First-principles data

According to GW (G0W0@r²SCAN), cesium tetrabromogallate (CsGaBr4) (space group Pnma) has a theoretical Eg^dir of 6.365 eV.

According to PBEsol, RuPS (space group P21/c) has a theoretical Eg^dir of 1.192 eV.

According to r²SCAN+D3(BJ), CaScCuSe3 (space group P21/m) has a theoretical Eg^dir of 0.616 eV.

According to HSE06, a ZnMgO2(100) slab (space group Pna21) (14.1 Å thin film) has a theoretical Eg^dir of 3.580 eV. When ZnMgO2 (alloy, P63mc) is measured, the band gap is 4.5 eV (film).

At the PBEsol+D3 level, a nanosheet of HgPF6Br (space group P1) (number of layers: 1) shows a theoretical Eg^dir of 2.551 eV.

At the HSE06 level, a TaTlSe3(010) slab (space group Pnma) (7.2 Å thin film) shows a theoretical Eg^dir of 2.385 eV.

According to HSE06, an Al2GaN3(100) slab (space group I-4m2) (4.7 Å thin film) has a theoretical Eg^dir of 2.884 eV. Measurements on Al2GaN3 (alloy, P63mc) find a band gap of 4.87 eV (film, optical transmittance and reflectance).

At the HISS level, a Cd5S3SeTe(010) slab (space group Imm2) (4.3 Å thin film) shows a theoretical Eg^dir of 2.654 eV.

At the HSE06@PBE level, a scheelite-type barium tungstate(001) slab (12.5 Å thin film) shows a theoretical Eg^dir of 6.354 eV.

At the SCAN+rVV10 level, the (001) surface of LaBiO4 (space group C2/c) (10.3 Å film) shows a theoretical Eg^dir of 1.254 eV.

At the HSE12 level, the (10-10) surface of CsBr (space group P63/mmc) (12.9 Å film) shows a theoretical Eg^dir of 5.113 eV. Experiment gives bulk CsBr (Pm-3m) a band gap of 7.5 eV (mean value).

At the r2SCAN level, the (100) surface of Na2PtSe2 (space group Cmc21) (3.7 Å film) shows a theoretical Eg^dir of 1.274 eV.

According to optB88-vdW, a sheet of Y2CI2 (space group P-3m1) (3 layers) has a theoretical Eg^dir of 0.858 eV.

At the HSE06 level, iron trialuminide (FeAl3) (space group P42/mnm) shows a theoretical Eg^dir of 1.344 eV.

At the HSE06 level, a CuNbTe2(010) slab (space group P21/m) (7.5 Å thin film) shows a theoretical Eg^dir of 1.092 eV.

According to HSE06, a TaInBaO5(110) slab (space group C2/c) (11.0 Å thin film) has a theoretical Eg^dir of 4.262 eV.

At the r2SCAN level, a (11-20) film of MgSn2As2 (about 8 Å thick (on the ordered crystal's own axes), with Ge for the outermost Sn) shows a theoretical Eg^dir of 0.291 eV.

According to PBEsol, HgMg2S3 (space group Fdd2) has a theoretical Eg^dir of 1.714 eV.

According to LAK, Be2MgS3 (space group Cc) has a theoretical Eg^dir of 4.269 eV.

According to HSE06@PBE, the (010) surface of hafnium germanate (HfGeO4) (space group Cmmm) (6.6 Å thin film) has a theoretical Eg^dir of 3.888 eV.

According to HSE06, the (110) surface of CdSiP2 (space group I-42d) (14.0 Å film) has a theoretical Eg^dir of 1.878 eV. When bulk CdSiP2 (chalcopyrite, I-42d) is measured, the smallest direct gap is 2.65 eV (293 K, thermoreflectance).

According to HSE06, a Pb2CsF5(100) slab (space group I4/mmm) (4.7 Å thin film) (remark: doubtful: the cells may differ in a second way, such as a distortion that only some of them made, so their differences needn't come from the stated change) has a theoretical Eg^dir of 5.827 eV.

According to r2SCAN, an Al2GaPSb2(010) slab (space group Cm) (4.2 Å thin film) has a theoretical Eg^dir of 1.897 eV.

According to BEEF-vdW, InBaLiCl6 (space group P312) has a theoretical Eg^dir of 3.947 eV.